At the DFT (PBEsol) level, SiGe (space group P3m1) shows a lattice constant a of 3.921 Å and a unit-cell edge length c of 12.87 Å.
According to DFT (PBE), a freestanding sheet of Ga2TeS has a lattice constant a of 3.898 Å, an average distance from each atom to its closest neighbor of 2.504 Å, an out-of-plane distance between the outermost atoms of 4.822 Å and an average distance between Te and its 3 nearest neighbours of 2.639 Å.
According to DFT (PBE), a F_O center (next to 4 Be) in Be3CuO4 (beryllium copper oxide) (space group Amm2) (substitution level 1/16) has a lattice constant a of 2.742 Å, a lattice parameter b of 6.846 Å, a unit-cell edge length c of 7.404 Å, a ⟨dNN⟩ (dopant site, 4-fold coordination) of 2.088 Å and a relative change in volume per atom of 2.652 %.
According to DFT (PBE), an Ag_Au center in bcc gold (substitution level 1/32) has a lattice constant a of 3.303 Å, a ⟨dNN⟩ (dopant site, 8-fold coordination) of 2.865 Å and a relative change in volume per atom of -0.012 %.
According to DFT (PBEsol), a Sb_Ge center (site 3 of 3) in Ge3Si3N8 (space group Pm) (substitution level 1/6) has a lattice constant a of 8.070 Å, a lattice parameter b of 3.011 Å, a unit-cell edge length c of 7.867 Å, a ⟨dNN⟩ (dopant site, 4-fold coordination) of 2.031 Å and a relative change in volume per atom of 3.525 %.
According to PBE+D3(BJ), NbWS3Te (space group P3m1) has a lattice constant a of 3.227 Å and a unit-cell edge length c of 12.73 Å.
According to PBE+D3(BJ), a Sn_Ga center in InGaS2 (indium gallium sulfide) (space group R3m) (substitution level 1/7) has a lattice constant a of 3.776 Å, a unit-cell edge length c of 23.60 Å, a ⟨dNN⟩ (dopant site, 4-fold coordination) of 2.691 Å and a relative change in volume per atom of 2.632 %.
At the DFT (PBEsol) level, a Ni_Cu center in Al2CuSiN4 (space group P-6m2) (substitution level 1/4) shows a lattice constant a of 3.158 Å, a unit-cell edge length c of 9.132 Å, a ⟨dNN⟩ (dopant site, 3-fold coordination) of 1.777 Å and a relative change in volume per atom of -0.300 %.
According to DFT (PBE), titanium monoselenide (space group Pnma) has a lattice constant a of 6.476 Å, a lattice parameter b of 3.471 Å, a unit-cell edge length c of 6.267 Å, a mass per unit volume of 5.979 g/cm3, an average distance from each atom to its closest neighbor of 2.541 Å and a minimum atomic pair distance r_min of 2.541 Å. As measured, it has a = 6.462, b = 3.494, c = 6.222 Å (diffraction, on the paper's own axes).
At the DFT (PBEsol) level, NaInO2 (space group R-3m) shows a lattice constant a of 3.239 Å and a unit-cell edge length c of 16.39 Å. When it is measured, a = 3.235, c = 16.35 Å (CsCl2I type).
According to DFT (PBEsol), N substituting for O (site 2 of 3) in GeSi3O8 (space group C2/m) (12.5% N) has a lattice constant a of 8.545 Å, a lattice parameter b of 5.512 Å, a unit-cell edge length c of 4.267 Å, a ⟨dNN⟩ (dopant site, 3-fold coordination) of 1.838 Å and a relative change in volume per atom of 1.663 %.
At the DFT (PBE) level, In substituting for Al in zinc-blende AlAs (space group F-43m) (1 in 27) shows a lattice constant a of 5.745 Å, a ⟨dNN⟩ (dopant site, 4-fold coordination) of 2.623 Å and a relative change in volume per atom of 0.832 %.
At the DFT (r2SCAN) level, GaAlSb2 (gallium aluminum antimonide) (space group Cm) (remark: doubtful: the cells may differ in a second way, such as a distortion that only some of them made, so their differences needn't come from the stated change) shows a lattice constant a of 5.973 Å, a lattice parameter b of 5.661 Å, a unit-cell edge length c of 5.929 Å, a mass per unit volume of 6.146 g/cm3, an average distance from each atom to its closest neighbor of 2.839 Å and an average distance between Al and its 5 nearest neighbours of 2.894 Å.
According to DFT-LDA, a (001) film of RbF (about 11 Å thick) has a lattice constant a of 3.866 Å, an average distance from each atom to its closest neighbor of 2.697 Å and an out-of-plane distance between the outermost atoms of 8.210 Å.
According to PBE+D3(BJ), SnSiS2Te2 (space group Pm) has a lattice constant a of 6.249 Å, a lattice parameter b of 3.523 Å, a unit-cell edge length c of 6.603 Å, a mass per unit volume of 5.330 g/cm3, an average distance from each atom to its closest neighbor of 2.515 Å and a conventional unit cell angle β of 92.52 degrees.
At the DFT (PBEsol) level, Ir3SnO8 (iridium tin oxide) (space group P2/m) shows a lattice constant a of 4.553 Å, a lattice parameter b of 3.176 Å and a unit-cell edge length c of 9.088 Å.
At the DFT (PBE) level, wurtzite zinc selenide (space group P63mc) (+2% biaxial strain in the (0001) plane) shows a lattice constant a of 4.131 Å and a unit-cell edge length c of 6.580 Å. Experiment gives unstrained ZnSe (wurtzite, P63mc) a = 4.003, c = 6.54 Å.
According to rev-vdW-DF2, a Cr_W center in WMoTe4 (tungsten molybdenum telluride) (space group P-6m2) (substitution level 1/4) (remark: doubtful) has a lattice constant a of 3.530 Å, a unit-cell edge length c of 14.04 Å, a ⟨dNN⟩ (dopant site, 6-fold coordination) of 2.662 Å and a relative change in volume per atom of -0.609 %.
According to DFT (r2SCAN), an In_Zn center (site 2 of 2) in 4H-zinc sulphide (6.25% In doping) has a lattice constant a of 3.839 Å, a unit-cell edge length c of 12.63 Å, a ⟨dNN⟩ (dopant site, 4-fold coordination) of 2.580 Å and a relative change in volume per atom of 2.895 %.
According to DFT (PBE), Ge substituting for Sb in Ga2AlAs2Sb (space group Cm) (1 in 6) has a lattice constant a of 13.81 Å, a lattice parameter b of 4.124 Å, a unit-cell edge length c of 5.919 Å, a ⟨dNN⟩ (dopant site, 4-fold coordination) of 2.494 Å and a relative change in volume per atom of -1.251 %.
At the DFT (PBEsol) level, a Ga_Ti center (site 1 of 3) in ZrTi3O8 (zirconium titanium oxide) (space group Pm) (substitution level 1/6) shows a lattice constant a of 6.137 Å, a lattice parameter b of 3.824 Å, a unit-cell edge length c of 9.033 Å, a ⟨dNN⟩ (dopant site, 5-fold coordination) of 1.927 Å and a relative change in volume per atom of 0.786 %.
At the DFT (PBE) level, alpha-magnesium antimonide shows a lattice constant a of 4.598 Å and a unit-cell edge length c of 7.270 Å. Experiment gives it a = 4.573, c = 7.229 Å (trigonal A-type La2O3 structure, 298 K).
According to DFT (PBE), a Ti_Zr center in Zr4Co7Ge6 (zirconium cobalt germanide) (space group Im-3m) (substitution level 1/8) has a lattice constant a of 7.855 Å, a ⟨dNN⟩ (dopant site, 12-fold coordination) of 2.760 Å and a relative change in volume per atom of -1.008 %.
According to DFT (r2SCAN), a P_Sb center in Al4SbAs3 (space group P-43m) (substitution level 1/4) has a lattice constant a of 5.758 Å, a ⟨dNN⟩ (dopant site, 4-fold coordination) of 2.386 Å and a relative change in volume per atom of -2.394 %.
At the DFT (PBEsol) level, V substituting for Cr in Mo3CrN4 (space group P-3m1) (1 in 4) (remark: doubtful) shows a lattice constant a of 2.810 Å, a unit-cell edge length c of 10.99 Å, a ⟨dNN⟩ (dopant site, 6-fold coordination) of 2.069 Å and a relative change in volume per atom of 0.306 %.
According to DFT (PBE), CoAuSi2 (cobalt gold silicide) (space group Pmc21) has a lattice constant a of 3.478 Å, a lattice parameter b of 6.025 Å, a unit-cell edge length c of 5.441 Å, a mass per unit volume of 9.092 g/cm3, an average distance from each atom to its closest neighbor of 2.323 Å and a minimum atomic pair distance r_min of 2.269 Å.
According to PBE+D3(BJ), BiSbTe3 (space group P2/m) has a lattice constant a of 7.509 Å, a lattice parameter b of 4.326 Å, a unit-cell edge length c of 10.37 Å, a mass per unit volume of 7.252 g/cm3, an average distance from each atom to its closest neighbor of 3.052 Å and a conventional unit cell angle β of 104.0 degrees.
At the DFT (PBEsol) level, Zn substituting for Fe in LiFeO2 (space group I41/amd) (1 in 8) shows a lattice constant a of 3.993 Å, a ⟨dNN⟩ (dopant site, 6-fold coordination) of 2.067 Å and a relative change in volume per atom of 0.719 %.
According to rev-vdW-DF2, a Cl_Se center in MoSeTe (space group P-6m2) (substitution level 1/8) has a lattice constant a of 3.424 Å, a unit-cell edge length c of 13.48 Å, a ⟨dNN⟩ (dopant site, 3-fold coordination) of 2.544 Å and a relative change in volume per atom of 0.061 %.
At the DFT (PBE) level, a (110) surface slab of intermetallic CuZn (approximately 8 Å thick) shows a lattice constant a of 2.968 Å, a lattice parameter b of 4.198 Å, an average distance from each atom to its closest neighbor of 2.568 Å and an out-of-plane distance between the outermost atoms of 6.626 Å.
At the rev-vdW-DF2 level, Sb substituting for Se (next to 3 Cr) in CrPtSe4 (space group P-3m1) (1 in 16) shows a lattice constant a of 3.682 Å, a unit-cell edge length c of 10.65 Å, a ⟨dNN⟩ (dopant site, 3-fold coordination) of 2.758 Å and a relative change in volume per atom of 1.711 %.
At the DFT (PBEsol) level, ZrN (space group P63/mmc) shows a lattice constant a of 3.163 Å, a unit-cell edge length c of 5.438 Å, a mass per unit volume of 7.415 g/cm3, an average distance from each atom to its closest neighbor of 2.277 Å and a minimum atomic pair distance r_min of 2.277 Å. In the lab, ZrN (NaCl type, Fm-3m) shows a density of 7.349 g/cm³ (X-ray density).